Calculated properties

According to SCAN, W2VCrN4 (#25) has a theoretical energy band gap of 0.00 eV.
At the DFT-r2SCAN level, CoIrNiSi6 (#156) shows a formation enthalpy of -0.44 eV atom⁻¹.
According to DFT (LDA), B2 ZrRu (+2.4% biaxial strain parallel to (001)) has an atomic volume of 17.1 A^3/atom. Experimentally, unstrained ZrRu (Pm-3m) has a volume of 17.16 Å³/atom (diffraction).
At the DFT (LDA) level, Pb2ZrSnO6 (#160) shows an electron effective mass m* of 0.34 mₑ.
At the SevenNet-l3i5 (machine-learned potential) level, a two-dimensional (2D) nanosheet of In2GaSe4 (-1.5% equibiaxial in-plane strain) shows an E_strained − E_unstrained of 2.363 meV atom⁻¹ and an avg. in-plane σ2D (tension > 0) of -1.226 N/m.
According to PBE+D3(BJ), W2Mo2S5Se3 (#6) has an atomic volume of 18.4 A^3/atom.
At the DFT-PBEsol level, In3PAsSb (#8) (-1.2% biaxial strain parallel to (100)) shows an E_strained − E_unstrained of 3.189 meV atom⁻¹ and an average in-plane normal stress (+ tensile, − compressive) of -1.278 GPa.
At the SevenNet-0 (machine-learned potential) level, Nb3AsP2 (#8) (Cm ordered phase, 25% dissimilar pairs) shows a formation enthalpy of -0.85 eV atom⁻¹.
At the DFT-PBE level, BiNbC2 (#186) shows a directional harmonic mean hole mass ⟨1/mh*⟩⁻¹ of 0.432 mₑ.
According to PBEsol+U, SrLaZnNbO6 (#216) has an atomic volume of 12.6 A^3/atom.
According to DFT-PBE, La2ZnTi3O10 (#119) has a theoretical energy band gap of 2.13 eV.
According to r²SCAN+D3(BJ), Zr2SSe2Te (P3m1) has a ρ of 5.288 g/cm³, a mean nearest-neighbor separation of 2.698 angstrom, a lattice constant a of 3.714 angstrom, a unit cell dimension c of 26.29 angstrom and a ⟨d⟩ from the Zr site to its 6 NNs of 2.730 angstrom.
At the MACE-MPA-0 (machine-learned potential) level, Pt5S7Se3 (P3m1) (P3m1 order with 10% unlike pairs) (remark: doubtful: it includes the strain energy of another functional's geometry) shows an E_rel (reference: P3m1 ordering, 20% unlike pairs) of -4.501 meV atom⁻¹.
According to PET-OMAD-S (machine-learned potential), TaWAs2 (#25) (under uniaxial strain of -1% in the [001] direction) has an E_strained − E_unstrained of 0.832 meV atom⁻¹ and a σ_uniaxial (tensile > 0) of -1.657 GPa.
According to MACE-MPA-0 (machine-learned potential), InCu7O4 (#12) has an atomic volume of 14.4 A^3/atom.
At the PBE+D3(BJ) level, SbSBr (#62) (+2.4% biaxial strain parallel to (100)) shows a longest Sb–X distance (X = first-shell neighbor) of 2.959 angstrom and a strain perpendicular to the (100) plane of -2.028 %.
According to DFT-PBEsol, ZnSe (at the lattice parameters of ZnS) has a relative permittivity εr (electronic contribution, averaged over directions) of 7.169, a direction-averaged n(0) of 2.677 and a birefringence Δn (ne − no) of 0.000. When unstrained ZnSe (cubic, F-43m) is measured, the electronic permittivity is 5.9 and the refractive index is 2.6 (single crystal, at 633 nm).
According to optB88-vdW, TiNb2MoN4 (#156) (-1% biaxial strain parallel to (11-20)) has a theoretical energy band gap of 0.00 eV.
At the DFT-PBEsol level, Sb (Pm-3m) (at 4.5 GPa) shows a density of electronic states g(E) within roughly 0.2 eV on either side of the Fermi level of 0.462 states/eV per atom and a mean Fermi velocity ⟨vF⟩ of 16.20 10⁵ m/s.
At the PET-MAD-S 1.6 (machine-learned potential) level, Ti4CN3 (#221) (at p = 7.5 GPa) shows a polycrystalline longitudinal sound velocity of 9.674 km s⁻¹, a polycrystalline transverse sound velocity of 5.693 km s⁻¹ and a Debye temperature from elastic constants of 889.0 K.
According to PET-OMat-S (machine-learned potential), NbWMo (Fmm2) (+2.4% biaxial strain in the (001) plane) has an E_strained − E_unstrained of 18.80 meV atom⁻¹ and an average in-plane normal stress (+ tensile, − compressive) of 7.295 GPa.
According to DFT-PBEsol, ZrTa (#164) has an atomic volume of 19.8 A^3/atom.
According to DFT-PBEsol, NbRu (#187) (at the lattice parameters of MoRu) (remark: doubtful) has a minimum optical phonon frequency ω_min at the Γ point (imaginary modes negative) of 81.70 cm⁻¹.
According to DFT-PBEsol, CaTiO3 (#99) has a ρ of 3.880 g/cm³, a mean nearest-neighbor separation of 1.975 angstrom, a lattice constant a of 3.812 angstrom and a ⟨d⟩ from the Ca site to its 8 NNs of 2.575 angstrom. As measured, CaTiO3 (monoclinic) has a density of 4.02 g/cm³.